Calculated properties

Crystal, Symmetry, Case, Theory, Remark, Calculated band gap [eV], measured
tetragonal Li2BrI, No. 123, -, r2SCAN0, -, 6.68, -
trigonal MoSTe, No. 156, same cell size and shape as TiSTe, LDA, -, 0.00, -
orthorhombic C18Br6, No. 43, -, HSE06+D3(BJ), -, 2.24, -
cubic KBaP, No. 216, (110)-plane biaxial strain: +1.2%, QSGW, -, 2.25, -
trigonal Nb2SSeTe2, No. 156, "31% unlike-species pairs, P3m1 ordering", LDA, -, 0.00, -
Ni2Ge, P63/mmc, +1.6% uniaxial strain along [11-20], HSE06, -, 0.00, -
gray arsenic, -, (0001)-plane biaxial strain: -1.2%, B3PW91, -, 0.00, unstrained As (grey amorphous): band gap = 1.2 eV (300 K)
CrAu2, Pnma, -, PBEsol, not the ground state, 0.00, -
MnFe5Tl4, P4/mmm, -, HSE06, doubtful: the cell isn't fully relaxed, 0.00, -
monoclinic LiAlSiGeO6, No. 3, (010)-plane biaxial strain: +1%, GW (G₀W₀@HSE06), -, 7.95, -
rhombohedral NaScAg2Cl6, No. 146, at 6 GPa, DD-r2SCANH, -, 5.60, -
trigonal Zr3S3Se2Te, No. 156, "ε_biax = +1.6% in the (0001) plane, all other strains zero", r2SCAN+D3(BJ), -, 0.00, -
monoclinic Sn2Ge2SeTe3, No. 6, -, r2SCAN0, -, 1.48, -
monoclinic Ca5S4Se, No. 12, sheared by +1.5% between the [001] and [010] axes, HSE06, -, 3.25, -
rhombohedral SnPAs2, No. 160, -, HISS, -, 0.00, -
trigonal Ta3V7FeAl, No. 156, -, HSE06, -, 0.00, -
triclinic C30H15IN9, No. 1, at 2 GPa, vdW-DF2, doubtful: the cell isn't fully relaxed, 0.00, -
rhombohedral Ba2BiTaO6, -, at 3 GPa, HSE06@PBE, -, 3.59, "Ba2BiTaO6 (R-3): band gap = 3.2 eV (film, 40 nm, optical absorption)"
orthorhombic Cs2AuBi, No. 63, -, evGW0@r2SCAN, -, 1.63, -
C6Cl2P2S4, P21/c, -, rVV10, -, 0.16, -
cubic uranium dialuminide, No. 227, "uniaxially strained by +2.4% along [001], zero transverse strain", WC, -, 0.00, "unstrained UAl2 (Fd-3m): band gap = 0 eV (a metal, no gap)"
orthorhombic Al8N2P4SbAs, No. 38, under uniaxial strain of -2.25% in the [001] direction, M11-L, -, 0.36, -
KLu2NbO6, P21/c, -, HSE06, -, 4.92, -
tetragonal Hf3ScAs2, No. 115, -, r2SCAN, -, 0.00, -
trigonal Ga4Al4Sb5As3, No. 156, -, optPBE-vdW, -, 0.00, -
orthorhombic MoPtSi, No. 65, -, HISS+SOC, -, 0.00, -
monoclinic V5Se2S2, No. 12, -, HSE12s, -, 0.00, -
orthorhombic RbIn3I4, No. 65, -, GW (G₀W₀@HSE06), -, 2.97, -
Sb2MoO6, Aea2, -, r2SCANh, -, 2.76, -
triclinic C12H12N2Te2, No. 2, at 3 GPa, HSE06+D3, -, 1.95, -
TiMo2TaSi4, Pmm2, "+2.4% biaxial strain in the (100) plane, other dimensions held", LDA, -, 0.00, -
monoclinic Ga2S3, Cc, +3.6% biaxial strain in the (001) plane, HSE06, -, 2.93, unstrained Ga2S3 (Cc): band gap = 3.4 eV